Calculated properties

YWO4 (Cmmm) / r2SCAN / lattice constant a: 6.800 angstrom / lattice parameter b: 6.941 angstrom / lattice constant c: 3.299 angstrom / theoretical density: 7.182 g/cm3 / nearest-neighbor distance averaged over all atoms: 1.998 angstrom / min. O–1NN distance: 1.888 angstrom
BeCuGaSe$_3$ (Cm) / r2SCAN / lattice constant a: 12.74 angstrom / lattice parameter b: 3.842 angstrom / lattice constant c: 5.483 angstrom / theoretical density: 5.194 g/cm3 / nearest-neighbor distance averaged over all atoms: 2.287 angstrom / β (conventional cell): 115.4 °
cubic O$_3$Re / PBEsol / lattice constant a: 3.746 angstrom / theoretical density: 7.398 g/cm3 / nearest-neighbor distance averaged over all atoms: 1.873 angstrom / min. Re–1NN distance: 1.873 angstrom / maximum first-shell Re–neighbour separation r$_{max}$: 1.873 angstrom [experiment: a = 3.747 Å (X-ray powder diffraction), density 7.43 g/cm³]
HfRh$_4$Ta$_3$ (Cm), -0.8% (001) biaxial strain / PBEsol / lattice constant a: 5.692 angstrom / lattice parameter b: 9.024 angstrom / lattice constant c: 5.382 angstrom / theoretical density: 14.93 g/cm3 / nearest-neighbor distance averaged over all atoms: 2.637 angstrom / min. Rh–1NN distance: 2.620 angstrom
GeNaP (R3m) / r2SCAN / lattice constant a: 3.633 angstrom / lattice constant c: 16.95 angstrom / theoretical density: 3.254 g/cm3 / nearest-neighbor distance averaged over all atoms: 2.602 angstrom
GeTi$_3$ (Pm-3m) / r2SCAN / lattice constant a: 3.997 angstrom / theoretical density: 5.623 g/cm3 / nearest-neighbor distance averaged over all atoms: 2.826 angstrom
CdHg$_3$STe$_3$ (Amm2), -0.8% (001) biaxial strain / r2SCAN / lattice constant a: 4.488 angstrom / lattice parameter b: 8.997 angstrom / lattice constant c: 12.96 angstrom / theoretical density: 7.163 g/cm3 / nearest-neighbor distance averaged over all atoms: 2.704 angstrom / min. S–1NN distance: 2.620 angstrom
Ni2B (I4/mcm), +1.2% uniaxial strain along [001] / r2SCAN / lattice constant a: 4.912 angstrom / lattice constant c: 4.264 angstrom / theoretical density: 8.277 g/cm3 / nearest-neighbor distance averaged over all atoms: 2.112 angstrom / min. Ni–1NN distance: 2.112 angstrom / maximum first-shell Ni–neighbour separation r$_{max}$: 2.708 angstrom [experiment: unstrained Ni2B (CuAl2 type (C16), I4/mcm): a = 4.98, c = 4.24 Å; unstrained Ni2B (CuAl2 type, I4/mcm): density 7.9 g/cm³]
MoS$_5$TeW$_2$ (P3m1) / rVV10 / lattice constant a: 3.277 angstrom / lattice constant c: 19.10 angstrom / theoretical density: 7.025 g/cm3 / nearest-neighbor distance averaged over all atoms: 2.481 angstrom
AgGe$_2$PtSr (F222) / r2SCAN / lattice constant a: 6.295 angstrom / lattice parameter b: 6.321 angstrom / lattice constant c: 10.34 angstrom / theoretical density: 8.652 g/cm3 / nearest-neighbor distance averaged over all atoms: 2.740 angstrom / mean Pt–neighbor distance (4 nearest neighbors): 2.581 angstrom
BaCu$_2$Ni (R3m) / r2SCAN / lattice constant a: 4.196 angstrom / lattice constant c: 16.14 angstrom / theoretical density: 6.539 g/cm3 / nearest-neighbor distance averaged over all atoms: 2.557 angstrom
Ag$_2$CdGeTe$_4$ (I-4) / r2SCAN / lattice constant a: 6.427 angstrom / lattice constant c: 12.51 angstrom / theoretical density: 5.856 g/cm3 / nearest-neighbor distance averaged over all atoms: 2.692 angstrom / mean Ag–neighbor distance (4 nearest neighbors): 2.794 angstrom